Calculated properties

Ba5In in P4/mmm, biaxially strained by +2.4% in the (100) plane, cell otherwise fixed by hybrid DFT (HSE06) (remark: without LO-TO splitting) => highest optical phonon frequency at Γ 75 cm-1
CaPd2Pt2Ag in Imm2 by SevenNet-0 (machine-learned potential) (remark: without LO-TO splitting) => highest optical phonon frequency at Γ 236 cm-1
ScLiZnAl in F-43m by hybrid DFT (HSE06) (remark: without LO-TO splitting) => highest optical phonon frequency at Γ 406 cm-1
2H-barium nickelate, (10-10) biaxial strain, ε = +0.75% by DFT (r2SCAN) (remark: without LO-TO splitting) => highest optical phonon frequency at Γ 640 cm-1
Ga2Al2As3Sb in Cmm2, +3% uniaxial strain along [010] by DFT (PBEsol) (remark: without LO-TO splitting) => highest optical phonon frequency at Γ 347 cm-1
BaCaBi2O4I2 in Amm2, +3% biaxial strain in the (001) plane by DFT (r2SCAN) (remark: without LO-TO splitting) => highest optical phonon frequency at Γ 512 cm-1
PbBe4SSe4 in I-4m2, lattice parameters set to CdBe4SSe4 values by hybrid DFT (HSE06) (remark: without LO-TO splitting) => highest optical phonon frequency at Γ 609 cm-1
MgZn3O4 in Cmmm, -0.8% uniaxial strain along [100] by DFT (PBEsol) (remark: without LO-TO splitting) => highest optical phonon frequency at Γ 522 cm-1
AgLiHgSiS4 in I-4 by PBEsol+D3(BJ) (remark: without LO-TO splitting) => highest optical phonon frequency at Γ 534 cm-1
ZrNbAs in I4/mmm, +1.6% biaxial strain in the (001) plane by HISS (remark: without LO-TO splitting) => highest optical phonon frequency at Γ 286 cm-1
TiMoGe in I4/mmm by DFT (PBEsol) (remark: without LO-TO splitting) => highest optical phonon frequency at Γ 288 cm-1
SrBi2ZrO6 in R3, under an applied pressure of 4 GPa by DFT (PBEsol) (remark: without LO-TO splitting) => highest optical phonon frequency at Γ 623 cm-1
Al4AsSb3 in P-4m2, +1% uniaxial strain parallel to [100] by DFT (r2SCAN) (remark: without LO-TO splitting) => highest optical phonon frequency at Γ 351 cm-1
magnesium tungstate (MgWO4) in Cmcm by PET-OMAD-S (machine-learned potential) (remark: without LO-TO splitting) => highest optical phonon frequency at Γ 975 cm-1 [lab value: MgWO4 (P2/c): highest zone-centre phonon 917 cm⁻¹ (Raman spectroscopy)]
Mg2CdHgSe4 in I-4 by SevenNet-0 (machine-learned potential) (remark: without LO-TO splitting) => highest optical phonon frequency at Γ 260 cm-1
NbW4Mo in C2/m by MACE-MPA-0 (machine-learned potential) (remark: without LO-TO splitting) => highest optical phonon frequency at Γ 260 cm-1
Heusler MnCo2Ge, under an applied pressure of 7.5 GPa by PET-OMat-S (machine-learned potential) (remark: without LO-TO splitting) => highest optical phonon frequency at Γ 282 cm-1
Ga4SiO4 in I-4 by DFT (r2SCAN) (remark: without LO-TO splitting) => highest optical phonon frequency at Γ 561 cm-1
BaCF in C2/m, +2.4% biaxial strain in the (001) plane by DFT (PBEsol) (remark: without LO-TO splitting) => highest optical phonon frequency at Γ 1860 cm-1
HgZn7S6Se2 in P3m1 by PET-OMAD-S (machine-learned potential) (remark: without LO-TO splitting) => highest optical phonon frequency at Γ 335 cm-1
NaICl2 in C2/c, +1% biaxial strain in the (001) plane by DFT (PBEsol) (remark: without LO-TO splitting) => highest optical phonon frequency at Γ 262 cm-1
L12 Ni3Fe in Pm-3m by DFT (PBEsol) (remark: without LO-TO splitting) => highest optical phonon frequency at Γ 288 cm-1
B20 cobalt monosilicide, uniaxially strained by +2.4% along [110], zero transverse strain by PET-OMat-S (machine-learned potential) (remark: without LO-TO splitting) => highest optical phonon frequency at Γ 418 cm-1 [lab value: unstrained CoSi (B20 cubic, P213): highest zone-centre phonon 423.4 cm⁻¹ (single crystal, 40 K, inelastic neutron scattering)]
Ti2CuPdAl2 in C2/m, on the lattice of Zr2CuPdAl2 by SevenNet-0 (machine-learned potential) (remark: without LO-TO splitting) => highest optical phonon frequency at Γ 385 cm-1